Simulation summary

r²SCAN run on barium lanthanum tantalum oxide Ba₂LaTaO₆ [R-3], -3% biaxial strain in the (0001) plane, other dimensions held finished: energy relative to the unstrained cell = 31.87 meV/atom, mean in-plane stress, positive in tension = -11.30 GPa
rev-vdW-DF2 run on In₂Al₂PAs₃ [P-4m2], +1% biaxial strain in the (110) plane (remark: without LO-TO splitting) finished: highest zone-center phonon = 361 cm⁻¹
r²SCAN+D3(BJ) run on C₂HgN₂Te₂ [P2₁/c] (remark: doubtful: it relaxed to a cell whose proportions differ from the given one's by over 8%) finished: volume = 25.5 Å³ per atom
RS-DDH run on AlB2N3 [I-4m2], +1% biaxial strain in the (001) plane finished: calculated smallest direct gap = 5.359 eV
HSE run on FeNi3Al4 [P4/mmm], +2.4% biaxial strain in the (100) plane, other dimensions held finished: calculated band gap = 0.00 eV
GGA-PBEsol run on intermetallic Ca₃PdAg₂ [P4/mmm] (remark: doubtful) finished: density of states within about 0.2 eV of the Fermi level = 0.514 states/eV per atom
revPBE0 run on ZrSn2O6 [P-31m] finished: calculated band gap = 5.82 eV
mBEEF run on intermetallic SrAg₅ [F-43m] finished: formation energy = -0.19 eV per atom
HSE run on intermetallic RhCu₃ [Pmm2] (remark: doubtful) finished: mean Fermi velocity = 4.665 10⁵ m/s
HSE run on NiAgIn2 [P-3m1] finished: calculated band gap = 0.00 eV
r²SCAN run on lead hafnium titanium oxide Pb₂HfTiO₆ [Imm2], at 12 GPa finished: volume = 13.0 Å³ per atom
HSE12 run on barium magnesium lead silicide BaMg₄Pb₂Si [P4/mmm] finished: lowest optical phonon at the zone centre (negative if imaginary) = 35.70 cm⁻¹
GGA-PBEsol run on Mg₃Zn₃S₂Te₃Se [Cm], -1% uniaxial strain along [010] (remark: without LO-TO splitting) finished: highest zone-center phonon = 330 cm⁻¹
GGA-PBEsol run on CdGa₂Se₂Te₂ [C2] finished: density = 5.563 g/cm³, mean distance to the nearest neighbour = 2.521 Å, lattice constant a = 8.261 Å, lattice constant b = 11.18 Å, lattice constant c = 5.893 Å, β of the conventional cell = 133.2 °
r²SCAN+D3(BJ) run on GeGaSbS [P3m1] finished: lattice constant a = 3.880 Å, lattice constant c = 7.907 Å, density = 4.770 g/cm³, mean distance to the nearest neighbour = 2.458 Å, mean distance from S to its 3 nearest neighbours = 2.415 Å
PET-OMat-S (machine-learned potential) run on MgPdGa [P-6m2] finished: elastic constant C44 = 31.97 GPa, Poisson's ratio (Hill average) = 0.299, longitudinal speed of sound in a polycrystal = 4.645 km/s, transverse speed of sound in a polycrystal = 2.485 km/s, elastic Debye temperature = 322.6 K
HSE run on intermetallic Y₃Ag₂Al [P4/mmm] finished: density of states within about 0.2 eV of the Fermi level = 0.425 states/eV per atom
r²SCAN run on SbNO [P3₂] (remark: doubtful: two programs disagree under PBEsol) finished: mean lattice thermal conductivity at 300 K = 3.353 W/(m K), lattice thermal conductivity across the c axis at 300 K = 2.704 W/(m K), lattice thermal conductivity along the c axis at 300 K = 4.651 W/(m K), mean lattice thermal conductivity at 300 K with a single isotope of each element = 3.358 W/(m K)
r²SCAN run on α-cristobalite GeO₂, +2% biaxial strain in the (110) plane finished: lattice constant a = 5.006 Å, lattice constant c = 7.256 Å, density = 3.823 g/cm³, mean distance to the nearest neighbour = 1.745 Å, shortest distance from Ge to its first shell of neighbours = 1.745 Å, longest distance from Ge to its first shell of neighbours = 1.747 Å; vs experimental value: unstrained GeO2 (amorphous, vitreous): density 3.637 g/cm³ (298 K); unstrained GeO2 (α-cristobalite type, P41212): a = 4.99, c = 7.06 Å
mBEEF run on intermetallic TaTiRh₄Al₆ [I4/mmm] finished: density of states within about 0.4 eV of the Fermi level = 0.323 states/eV per atom, energy of mixing from TiRh2Al3 and TaRh2Al3 in the P4/mmm structure = -9.803 meV/atom
r²SCAN run on MoAu6Al [P4/mmm] (remark: not the ground state) finished: density = 15.69 g/cm³, mean distance to the nearest neighbour = 2.851 Å, lattice constant a = 4.212 Å, lattice constant c = 7.782 Å, mean distance from the Au site to its 12 nearest neighbours = 2.904 Å
PET-MAD-S 1.6 (machine-learned potential) run on ZnSiN₂ [R-3m] finished: lowest optical phonon at the zone centre (negative if imaginary) = 110.8 cm⁻¹, mean lattice thermal conductivity at 300 K = 11.16 W/(m K), lattice thermal conductivity across the c axis at 300 K = 13.53 W/(m K), lattice thermal conductivity along the c axis at 300 K = 6.420 W/(m K), mean lattice thermal conductivity at 300 K with a single isotope of each element = 11.41 W/(m K)
r²SCAN+rVV10 run on intermetallic Ni₂AuIn₃ [Cmmm] finished: formation energy = -0.22 eV per atom
r²SCAN run on iridium germanide IrGe [R-3m] finished: formation energy = -0.08 eV per atom; vs experimental value: IrGe (Pnma): formation enthalpy -66.21 kJ/mol (direct synthesis calorimetry)